Ga$_7$P$_3$Sb$_4$ in Imm2
functional: PET-OMat-S (machine-learned potential)
shear modulus (Hill average): 33.43 GPa
Young's modulus (Hill average): 83.27 GPa

beta-Fe$_2$PO$_5$, uniaxial [001] strain of +1.6%
functional: PBEsol
density of states within about 0.4 eV of the Fermi level: 0.504 states/eV per atom
largest spin moment on one atom: 3.546 μB
energy relative to the unstrained cell: 1.102 meV/atom
uniaxial stress, positive in tension: 2.190 GPa
experiment: unstrained Fe2PO5 (Pnma): ordered moment 4.22 μB (for Fe, the larger of two iron sites, at 12.1 K)

Ti$_2$SiTe$_6$ in C2/m, biaxial ε$_∥$ = -1%, (001) plane
functional: rev-vdW-DF2
volume: 28 Å³ per atom

TaNb$_2$V$_3$N$_6$ in Pm, uniaxial [010] strain of -3%
functional: PBE
density of states within about 0.4 eV of the Fermi level: 0.160 states/eV per atom

Ag6AsPO8 in P23, at 8 GPa
functional: PBEsol
calculated band gap: 0.0 eV

Ti$_6$BSn$_2$ in P-62m
functional: PET-OMat-S (machine-learned potential)
lowest optical phonon at the zone centre (negative if imaginary): 111.5 cm⁻¹

HfZrTiSe$_6$, 2D sheet
functional: HSE06
remark: doubtful: the step to a band edge, which was taken from another method's bands, may not hold here
electron affinity: 5.0 eV

FeCoPtNi in Pmmm, biaxial ε$_∥$ = -1%, (001) plane
functional: EAM (force field)
energy relative to the unstrained cell: 0.979 meV/atom
mean in-plane stress, positive in tension: -1.390 GPa

TiCoZn2 in P4/mmm
functional: PBEsol
density: 7.566 g/cm³
mean distance to the nearest neighbour: 2.516 Å
lattice constant a: 2.822 Å
lattice constant c: 6.547 Å
mean distance from the Co site to its 8 nearest neighbours: 2.445 Å

WMo2VSe8 in Pm
functional: PBE+D3(BJ)
volume: 20 Å³ per atom

MoSSe in P-6m2
functional: PBE+D3(BJ)
energy of formation: -0.8 eV per atom

HfSn3S8 in C2/m, +1% biaxial strain in the (100) plane
functional: MACE-MPA-0+D3(BJ) (machine-learned potential)
volume: 22 Å³ per atom

Cr$_2$Mn$_2$Sb$_2$O$_9$ in P-3c1
functional: r2SCAN
net moment: 0.9 μB per atom

AuCuSn$_2$ in P-3m1, uniaxial [1-100] strain of +3%
functional: PBEsol
mean transverse strain: -1.153 %

HfMoTi2O8 in Pmmm
functional: r2SCAN
calculated band gap: 0.0 eV

hexagonal Y$_2$O$_3$ in P-3m1, +1.5% shear deformation between [11-20] and [0001]
functional: PBEsol
energy relative to the unstrained cell: 0.816 meV/atom
shear stress: 1.314 GPa